{"compound": "ZrGe", "space_group": "Pnma", "method": "r2SCAN+D3(BJ)", "volume [Å³ per atom]": 18.5}
{"compound": "RhTi3W2", "space_group": "P4/mmm", "method": "SG4", "volume [Å³ per atom]": 15.2}
{"compound": "Ag2Sr2Zn", "space_group": "C2/m", "method": "DFT-r2SCAN", "volume [Å³ per atom]": 27.1}
{"compound": "ordered Ba3Sn0.5Ge0.5O", "space_group": "Fm-3m", "method": "MACE-MPA-0 (machine-learned potential)", "volume [Å³ per atom]": 32.3}
{"compound": "pyroxene-type FeGeO3", "method": "DFT-r2SCAN", "volume [Å³ per atom]": 11.3, "experiment": "volume 11.36 Å³/atom (diffraction)"}
{"compound": "ordered TaMo0.5W0.5N", "space_group": "P4mm", "method": "PET-OMat-S (machine-learned potential)", "volume [Å³ per atom]": 12.6}
{"compound": "Hf3NbO", "space_group": "R-3m", "method": "DFT-r2SCAN", "volume [Å³ per atom]": 17.4}
{"compound": "Nb6Zn2Mg3In", "space_group": "I4mm", "method": "DFT-r2SCAN", "volume [Å³ per atom]": 17.9}
{"compound": "Co2Ni5Rh4", "space_group": "P-1", "method": "MACE-MPA-0 (machine-learned potential)", "volume [Å³ per atom]": 12.4}
{"compound": "GaMnNiRh", "space_group": "F-43m", "method": "DFT-r2SCAN", "volume [Å³ per atom]": 13.0}
{"compound": "ordered Mg0.2Zn0.5Hg0.3S0.6Se0.4", "space_group": "C2", "method": "DFT-r2SCAN", "volume [Å³ per atom]": 23.2}
{"compound": "NiO6SrTe", "space_group": "P312", "method": "DFT-HSE06", "volume [Å³ per atom]": 13.1}
{"compound": "Co2In4Sc5", "space_group": "Pbam", "method": "SevenNet-l3i5 (machine-learned potential)", "volume [Å³ per atom]": 20.0}
{"compound": "Ba2SbAs3P2", "space_group": "P1", "method": "PET-OMAD-S (machine-learned potential)", "volume [Å³ per atom]": 27.3}
{"compound": "Na2O", "space_group": "P42/mnm", "method": "MACE-MPA-0 (machine-learned potential)", "volume [Å³ per atom]": 17.1, "experiment": "Na2O (Fm-3m): volume 14.25 Å³/atom (diffraction)"}
{"compound": "Bi4NiPtRu2Ti4", "space_group": "I-4", "method": "DFT-HSE06", "volume [Å³ per atom]": 19.7}
{"compound": "Ru8Ge", "space_group": "C2/m", "method": "MACE-MPA-0 (machine-learned potential)", "volume [Å³ per atom]": 14.1}
{"compound": "CdS2Sn", "space_group": "P63mc", "method": "DFT-r2SCAN", "volume [Å³ per atom]": 26.6}
{"compound": "TeO2", "space_group": "Pmc21", "method": "MACE-MPA-0+D3(BJ) (machine-learned potential)", "remark": "doubtful: it relaxed to a cell whose proportions differ from the given one's by over 8%", "volume [Å³ per atom]": 15.4, "experiment": "TeO2 (P41212): volume 14.66 Å³/atom (diffraction)"}
{"compound": "Au6Cu3Mg5", "space_group": "Amm2", "method": "PET-MAD-S 1.6 (machine-learned potential)", "volume [Å³ per atom]": 16.7}
{"compound": "AuCoIn2Sb2", "space_group": "R-3m", "method": "DFT-r2SCAN", "volume [Å³ per atom]": 22.4}
{"compound": "Y6AgAuZn4", "space_group": "I4/mmm", "method": "DFT-PBEsol", "volume [Å³ per atom]": 22.0}
{"compound": "GeIr2Pb", "space_group": "Pmc21", "method": "DFT-PBEsol", "volume [Å³ per atom]": 18.2}
{"compound": "Au3Mg4", "space_group": "Fmmm", "method": "PET-MAD-S 1.6 (machine-learned potential)", "volume [Å³ per atom]": 18.5}